First-principles data

| Compound | Symmetry | Theory | Formation energy [eV per atom] | expt. |
|---|---|---|---|---|
| cesium scandium niobium sulfide (CsSc2NbS4) | P2/c | r2SCAN+rVV10 | -1.73 | - |
| titanium mercury lead boride (Ti5HgPbB8) | P3m1 | DFT (r2SCAN) | -0.86 | - |
| hexagonal MoTe2 | - | r2SCAN+rVV10 | -0.31 | MoTe2 (P21/m): formation enthalpy -84 kJ/mol, or -0.2902 eV/atom (powder, 298.15 K, quoted from O'Hare and Hope) |
| indium hafnium oxide (In4Hf3O12) | P-1 | hybrid DFT (HSE06) | -2.52 | - |
| Cs6Ga13Ge13As8 | F-43m | r2SCAN+rVV10 | -0.31 | - |
| Al2GeS4 | P-3m1 | r2SCAN+D4 | -0.88 | - |
| BeCN2 | P-1 | DFT (r2SCAN) | -0.53 | - |
| GdSc14TiO24 | P1 | DFT (r2SCAN) | -3.79 | - |